{"compound": "CrSiSe3", "space_group": "R-3", "method": "r2SCAN+rVV10", "elongation of the equilibrium shape": 1, "flatness of the equilibrium shape": 4.88, "share of the equilibrium shape on its main form of face [%]": 68, "mean surface energy of the equilibrium shape [J/m²]": 0.35, "formation energy of a 5 nm particle [eV per atom]": -0.578, "sphericity of the equilibrium shape": 0.63}
{"compound": "Ag5Al4", "space_group": "Cmcm", "method": "r²SCAN", "energy of formation [eV per atom]": -0.02}
{"compound": "Hf7TcO16", "space_group": "Fm-3m", "method": "r2SCAN0", "volume [Å³ per atom]": 10.5}
{"compound": "CaBi2O(BO3)2", "space_group": "Pnma", "method": "HSE", "net moment [μB per atom]": 0.00}
{"compound": "chalcopyrite BeGeP2", "system": "(116)-oriented surface", "method": "r²SCAN", "surface energy [J/m²]": 1.23}
{"compound": "Cd2Ge2SbAs3", "space_group": "C2", "system": "(101)-oriented surface", "method": "r2SCAN+rVV10", "surface energy [J/m²]": 0.68}
{"compound": "hexagonal La2O3", "space_group": "P-3m1", "method": "HSE", "calculated band gap [eV]": 5.28, "experiment": "band gap = 5.4 eV (single crystal, optical absorption edge)"}
{"compound": "V", "space_group": "Im-3m", "system": "(310)-oriented surface", "method": "r²SCAN", "surface energy [J/m²]": 2.69, "experiment": "V (bcc, Im-3m): mean surface energy = 2.5 J/m²"}
{"compound": "V2In", "space_group": "I4/mmm", "method": "r²SCAN", "net moment [μB per atom]": 0.00}
{"compound": "Ti2Zn2In", "space_group": "Cmmm", "method": "r2SCAN+rVV10", "energy of formation [eV per atom]": -0.25}
{"compound": "Mn3Nb6O11", "space_group": "P-3m1", "method": "r2SCAN+U", "bulk modulus [GPa]": 195}
{"compound": "AgZn2InPo4", "space_group": "I-42m", "system": "(101)-oriented surface", "method": "r²SCAN", "surface energy [J/m²]": 0.29}
{"compound": "Zr3CdO", "space_group": "Cmcm", "system": "(021)-oriented surface", "method": "r²SCAN", "work function [eV]": 4.08}
{"compound": "KCeS2", "space_group": "R-3m", "method": "r²SCAN", "energy of formation [eV per atom]": -2.16}
{"compound": "Ag2HgSnTe2Se2", "space_group": "C2", "method": "r2SCAN+rVV10", "energy of formation [eV per atom]": -0.20}
{"compound": "Pb3SnTe4", "space_group": "R-3m", "system": "(01-18) surface", "method": "r2SCAN+rVV10", "semilocal ionisation energy [eV]": 4.24, "semilocal electron affinity [eV]": 3.61}
{"compound": "SrGeO3", "space_group": "P21/c", "method": "r²SCAN", "depth of the self-trapped hole's level [eV]": 2.69, "hole self-trapping energy [eV]": 1.034}
{"compound": "SrCu9Si4", "space_group": "I4/mcm", "method": "r²SCAN", "density [g/cm³]": 6.80, "energy above competing phases [meV/atom]": -59, "cohesive energy [eV/atom]": 4.21, "states at Fermi level [per eV per atom]": 0.16}
{"compound": "La2Au12Ga7", "space_group": "P-3", "method": "r²SCAN", "shear modulus [GPa]": 20, "Young's modulus [GPa]": 57}
{"compound": "MgZnSi2P4", "space_group": "I-4", "method": "the study of doping limits (r2SCAN, against HSE06's band edges)", "n-type doping limit below the conduction-band bottom [eV]": -0.15, "p-type doping limit above the valence-band top [eV]": 0.51, "higher doping limit [eV]": 0.51}
{"compound": "CuTa2S4", "space_group": "Pmn21", "method": "optB86b-vdW", "density [g/cm³]": 7.34, "energy above competing phases [meV/atom]": -4, "states at Fermi level [per eV per atom]": 0.31}
{"compound": "Zr4N5", "space_group": "C2/m", "system": "Be(i) defect", "method": "r²SCAN", "binding energy of one added Be atom [eV]": -0.28, "volume that one added Be atom takes up [Å³]": 0.3, "change of the cell's net moment with one Be atom added [μB]": 0.00}
{"compound": "Ti2IrGa3", "space_group": "P63/mmc", "method": "r²SCAN", "volume [Å³ per atom]": 15.2}
{"compound": "Mn3Ga2O8", "space_group": "C2/m", "method": "r2SCAN, with faces that a learned potential relaxed and DFT didn't", "formation energy of a 5 nm particle, from slabs that a learned potential relaxed and DFT didn't [eV per atom]": -1.939}
{"compound": "ZrPtCu4", "space_group": "F-43m", "method": "r2SCAN+rVV10", "net moment [μB per atom]": 0.00}
{"compound": "N2S3O5", "space_group": "P21/c", "system": "(010)-oriented surface", "method": "r2SCAN+rVV10", "surface energy [J/m²]": 0.15}
{"compound": "ScMg2Cu", "space_group": "I4/mmm", "method": "r²SCAN", "net moment [μB per atom]": 0.00}
{"compound": "HgIn2Se3", "space_group": "R3m", "method": "HSE", "remark": "without spin-orbit coupling", "calculated band gap [eV]": 0.07}
{"compound": "NaGaTe2", "space_group": "I4/mcm", "method": "HSE", "calculated band gap [eV]": 0.92}
{"compound": "TiP-type HfAs", "space_group": "P63/mmc", "system": "(10-10)-oriented surface", "method": "r²SCAN", "work function [eV]": 4.08}
{"compound": "Bi7PtSb24S48", "space_group": "P1", "method": "r2SCAN+rVV10", "density [g/cm³]": 5.10, "energy above competing phases [meV/atom]": 42, "cohesive energy [eV/atom]": 3.30}
{"compound": "Ca32Ti7TaN32", "space_group": "P1", "system": "(011) surface", "method": "r²SCAN", "surface energy [J/m²]": 1.03}